At the DFT-r2SCAN level, Ba2LaSbO6 (space group R-3) (ε_biax = -1% in the (0001) plane) shows a cell volume per atom of 16.0 Å³ per atom.
At the vdW-DF-cx level, NbSe2F (space group Amm2) shows a ΔHf of -1.12 eV per atom.
According to DFT-r2SCAN, SnGe2SiO8 (space group Cmm2) has a cell volume per atom of 9.6 Å³ per atom.
According to DFT-PBEsol, ordered Ga0.5Al0.5Bi (space group P3m1) (ε_biax = +1% in the (0001) plane) (remark: doubtful) has a DOS near EF (about ±0.2 eV) of 0.046 states/eV per atom.
At the optB86b-vdW level, Zr2MnCoSe2 (space group R3m) (ε_biax = -3% in the (0001) plane) (remark: doubtful) shows a DOS near EF (about ±0.2 eV) of 0.044 states/eV per atom.
According to DFT-PBEsol, Ti2NbTa2C5 (space group R3m) (under uniaxial strain of -1% in the [0001] direction) has a cell length a of 3.115 angstrom, a lattice parameter c of 37.55 angstrom, a mass density of 9.639 g/cc, a mean nearest-neighbor separation of 2.183 angstrom, a minimum first-shell distance around Ti of 2.166 angstrom and a maximum first-shell Ti–neighbour separation r_max of 2.178 angstrom.
At the HSE06@PBE level, ordered SnS1.25Se0.75 (space group R3m) (ε_biax = +1.6% in the (0001) plane) shows a calculated minimum direct energy gap of 1.387 eV. In the lab, unstrained SnS1.25Se0.75 (alloy, P-3m1) shows an optical gap of 1.71 eV (300 K, piezoreflectance).
According to DFT-r2SCAN, VPdTe2S2 (space group P2/m) has a DOS near EF (about ±0.2 eV) of 0.604 states/eV per atom.
According to DFT-PBE, CdHgZnSe3 (space group Imm2) (-0.75% uniaxial strain along [100]) has a calculated energy band gap of 0.00 eV.
According to PET-OMat-S+D3(BJ) (machine-learned potential), W2Mo2Se5Te3 (space group P3m1) has a bulk modulus B of 54 GPa.
At the vdW-DF-C09 level, InAs (space group P63mc) (on the lattice of InSb) shows a bulk modulus B of 17 GPa. Measurements on unstrained InAs (F-43m) find a bulk modulus of 57.94 GPa.
At the DFT-PBE level, cubic Mn3Ga (space group Fm-3m) (ε_biax = +0.5% in the (001) plane) (remark: not the ground state) shows a mass density of 8.176 g/cc, a mean nearest-neighbor separation of 2.492 angstrom, a minimum first-shell distance around Mn of 2.492 angstrom, a maximum first-shell Mn–neighbour separation r_max of 2.492 angstrom and a strain along the (001) plane normal of -0.863 %. In experiments on unstrained Mn3Ga (tetragonal, I4/mmm), the density is 7184 kg/m³, or 7.184 g/cm³ (300 K, from X-ray cell).
According to DFT-PBE, Li2FeCoP2 (space group P-4m2) (ε_biax = +1% in the (001) plane) has a cell volume per atom of 13.3 Å³ per atom.
At the DFT-r2SCAN level, Rb2VO3 (space group Cmce) shows a highest spin magnetic moment among all atomic sites of 0.830 μ_B.
At the PBE+D3(BJ)-ATM level, alpha-cristobalite SiO2 (space group P41212) (at 1.5 GPa) shows a harmonic mean of the directional hole effective masses of 2.090 mₑ.
According to RPBE, YScV2Si4S4 (space group I4mm) has a DOS near EF (about ±0.4 eV) of 0.451 states/eV per atom.
At the DFT (LDA) level, AlBP2 (space group C2/m) (remark: doubtful) shows a DOS near EF (about ±0.2 eV) of 0.051 states/eV per atom.
According to DFT-PBE, Li4NiF7 (space group F-43m) (remark: doubtful) has a DOS near EF (about ±0.4 eV) of 0.251 states/eV per atom, a spin polarization around the Fermi energy of 76.89 % and a highest spin magnetic moment among all atomic sites of 0.834 μ_B.
According to DFT-PBEsol, ScGaO3 (space group R3c) (-3% uniaxial strain along [0001], other dimensions held) (remark: doubtful) has a harmonic mean of the directional hole effective masses of 1.978 mₑ.
At the DFT-PBEsol level, α-TeO2 (space group P41212) (ε_biax = -3% in the (100) plane) shows a calculated energy band gap of 2.72 eV. In experiments on TeO2 (P41212), the optical gap is 3.69 eV (from a Tauc plot for an indirect gap, at room temperature, by diffuse reflectance, on a powder).
According to PBE+D3(BJ), rock salt NaBr (space group Fm-3m) (ε_biax = -3.6% in the (001) plane) has a harmonic mean of the directional hole effective masses of 0.910 mₑ, an E(ε) − E(0) of 13.99 meV/atom and a mean biaxial stress (tension positive) of -2.686 GPa.
At the HSE06@PBE level, In4AlGaSe3S3 (space group Cm) (+2% (001) biaxial strain, out-of-plane dimension fixed) shows a calculated energy band gap of 1.81 eV.
At the DFT-r2SCAN level, VCuI2H (space group P2/m) (remark: doubtful: differences from other cells or methods may come from unequal k-meshes, smearings or other settings) shows a highest spin magnetic moment among all atomic sites of 1.891 μ_B.
According to MEAM (force field), MnFe2Ni9 (space group Cmmm) (ε_biax = -1.5% in the (100) plane) has an E(ε) − E(0) of 5.339 meV/atom and a mean biaxial stress (tension positive) of -5.129 GPa.